Computed values

Crystal & Space group & Case & Method & Remark & Result & expt. \\
\hline
YScAl2N4 & R-3m & - & PBEsol & - & calculated bandgap 0.5 eV & - \\
KFeSnO₄ & #62 & - & PBE+U & - & magnetic moment 0.0 μB/atom & - \\
rhombohedral ScInO$_3$ & R32 & biaxial ε$_∥$ = +2%, (0001) plane & optB86b-vdW & - & calculated E$_g$ (direct) 2.836 eV & - \\
rhombohedral TaMoC$_2$ & R$\bar{3}$m & - & PET-OMat-S (machine-learned potential) & - & E$_{form}$ -0.3 eV atom⁻¹ & - \\
monoclinic TaMoO$_4$ & P2$_1$/c & - & PBE & - & a-axis length 5.113 angstrom; b-axis length 5.074 angstrom; c lattice constant 5.078 angstrom; D$_{calc}$ 8.598 g/cm^3; mean distance to the closest neighbouring atom 2.027 angstrom; lattice angle β of the conventional cell 91.94 degrees & - \\
orthorhombic ordered Ge$_{0.5}$Si$_{0.5}$O$_2$ & Cmmm & - & optB88-vdW & - & min. optical phonon freq. at Γ (imag. as negative) 190.5 cm^-1 & - \\
tetragonal InH$_2$F & P4/mmm & uniaxial [001] strain of -1.5% & LDA & - & volume 15 Å^3/atom & - \\
monoclinic AuSb$_4$ & C2/c & - & PBEsol & - & density of states N(E) averaged over approximately E$_F$ ± 0.2 eV 0.449 states/eV per atom & - \\
monoclinic MnCl$_2$ & C2/m & biaxial ε$_∥$ = -3%, (001) plane & r²SCAN & doubtful & average electron effective mass 1.71 m₀ & - \\
fcc Ti & - & - & PBE & - & bulk modulus K 110 GPa & Ti (P63/mmc): bulk modulus = 107.7 GPa (293 K) \\
AgCuAl2 & P-3m1 & - & PBE & - & volume 17 Å^3/atom & - \\
orthorhombic Li$_2$SrNb$_2$O$_7$ & Cmcm & biaxial ε$_∥$ = +1.5%, (001) plane & PBE & - & a-axis length 18.51 angstrom; b-axis length 5.718 angstrom; c lattice constant 5.569 angstrom; D$_{calc}$ 4.500 g/cm^3; mean distance to the closest neighbouring atom 2.028 angstrom; minimum first-shell coordination distance d$_{min}$ of O 1.875 angstrom & Li2SrNb2O7 (Cmcm): a = 18.007, b = 5.598, c = 5.592 Å (diffraction, on the paper's own axes) \\
hexagonal GaBN$_2$ & P$\bar{6}$2m & external pressure of 2 GPa & LDA & - & average electron effective mass 0.31 m₀ & - \\
rhombohedral ScY$_2$InO$_6$ & R3 & - & r²SCAN & - & volume 13 Å^3/atom & - \\
InGaAl₂O₆ & Cm & uniaxially strained by -3% along [100], zero transverse strain & HSE06@PBE & - & calculated E$_g$ (direct) 4.709 eV & - \\
As$_2$Sb$_2$S$_3$Te$_3$ & - & free-standing 2D crystal & SCAN & - & IP 4.9 eV & - \\